How well do first-principles methods describe La2In (P63/mmc)?

Lattice constant c. Calculations give 6.98 Å with PBEsol and 7.163 Å with r2SCAN. Experiment gives 7.065 Å (powder).

Lattice constant a. Calculations give 5.542 Å with PBEsol and 5.638 Å with r2SCAN. Measurements give 5.636 Å (powder).